monoclinic RuO4 (C2/c, monoclinic) was studied in DFT (LDA), where its V/N equals 12.7 Å3/atom. Within hybrid DFT (HSE06), tetragonal Sr2Pt3LiBi4 (P-4m2, tetragonal) is found to have a V/N of 25.6 Å3/atom. triclinic ordered Hf0.5Ti0.5MoO5 (P-1, triclinic) was studied in DFT (PBEsol), where its V/N equals 15.8 Å3/atom. Within PET-OMAD-S (machine-learned potential), beta-NbPt3 (at 10 GPa) is found to have a V/N of 14.8 Å3/atom. When NbPt3 (P21/m) at ambient pressure is measured, the volume is 15.35 Å³/atom (diffraction).